DFT results

BeGa2O4 (R-3); DFT-HSE06; volume 11 Å^3/atom
InBr (Cmcm); DFT-HSE06; theoretical Eg^dir 1.70 eV; bandgap calculated with spin–orbit coupling (SOC) 1.38 eV [observed: smallest direct gap = 2.33 eV (2 K, polarised reflection), band gap = 2.13 eV (an indirect exciton gap, at 2 K, by wavelength-modulated absorption, on a single crystal)]
La16Ni7VO24F16 (P-1); r²SCAN+U; volume 14 Å^3/atom
MnNi2CdSn (0001) (P3m1); DFT-r2SCAN; γ_surf 1.0 J/m²
Ce2Ta2C3 (C2/m); DFT-PBEsol; density 11.07 g/cc; energy relative to competing phases -35 meV/atom; total density of states (TDOS) at EF 0.84 per eV per atom
AgInGeS4 (Pna21); DFT-r2SCAN; enthalpy of formation -0.5 eV/atom
ZrOSe (001) (P4/nmm); r²SCAN+rVV10; ionisation energy 6.5 eV
W3OsC2 (P-6m2); DFT-r2SCAN; enthalpy of formation -0.1 eV/atom
BaCr5Te2Se6 (C2/m); DFT-r2SCAN; enthalpy of formation -0.9 eV/atom
Sc4Ni5Si (211) (P4/m); RPBE (remark: on (211), next to Ni and Sc); RPBE activation energy for N2 dissociation from the gas phase 0.13 eV; DFT-RPBE N2 dissociation barrier relative to the adsorbed molecule 0.46 eV; RPBE energy of N2 fragments coadsorbed on neighboring sites -2.05 eV
BeGeSi29N40 (Pm); DFT-HSE06; theoretical band-gap energy 4.4 eV
Zn3BN3 (P63/m); DFT-r2SCAN; energy relative to competing phases 46 meV/atom
MoTe6O6F30 (P-1); DFT-r2SCAN; electronic contribution to the dielectric constant from r2SCAN 2.49
PdZr5Mo12O48 (P-3); DFT-HSE06; theoretical band-gap energy 3.2 eV
Li4MgN2 (P63mc); DFT-r2SCAN; theoretical band-gap energy 3.0 eV
NbCo6Sn3 (P63/m); DFT-r2SCAN; largest local moment 1.72 μ_B; Js 0.65 T; magnitude of the spin polarisation of the Fermi-level density of states 6 %
α-Y2Si2O7 (P-1); r²SCAN+rVV10; B0 143 GPa [observed: Y2Si2O7 (γ, P21/c): bulk modulus = 112 GPa (ceramic)]
CaY6TcSi8O28 (P1); DFT-r2SCAN; volume 13 Å^3/atom
CuIn2Sn2 (P4bm); DFT-r2SCAN; enthalpy of formation 0.0 eV/atom
GaCr3O6 (Pna21); DFT-HSE06; volume 10 Å^3/atom
NaSiB3 (R-3m); DFT-HSE06; theoretical Eg^dir 3.55 eV
Ni3Al5S (R-3m); DFT-r2SCAN; volume 15 Å^3/atom
Ni6Cu3InGa2 (P-3m1); DFT-r2SCAN (remark: the magnetic order is undecided); largest local moment 0.31 μ_B; Js 0.09 T; magnitude of the spin polarisation of the Fermi-level density of states 43 %; FM stabilisation energy against the most favourable competing order 0.0 meV per magnetic atom
TaO(AsO4) (P21/c); DFT-r2SCAN; enthalpy of formation -2.2 eV/atom
Si3As2H6 (310) (I-43m); DFT-r2SCAN; ionisation energy 6.1 eV
CaY2Co2Si3O12 (I41/acd), neutral O vacancy, O-rich; r²SCANh; formation enthalpy 6.1 eV
Sr13Ca27Al2P28 (P3); LAK; volume 29 Å^3/atom
Cs2Rb2PdTe2Cl2 (Cmcm); r²SCAN+rVV10; B0 23 GPa
CsCuThSe2S (Cmcm); DFT-r2SCAN; density 5.78 g/cc; energy relative to competing phases -1 meV/atom; cohesive energy per atom 4.71 eV/atom
Ti2FeCo5 (P4/mmm); DFT-r2SCAN; enthalpy of formation -0.2 eV/atom
Cu3Pt3Ru4Ir2O24 (P2); DFT-r2SCAN; modulus of rigidity 86 GPa; Young's modulus E 227 GPa
LuNiB4 (I4/mmm); DFT-r2SCAN; enthalpy of formation -0.6 eV/atom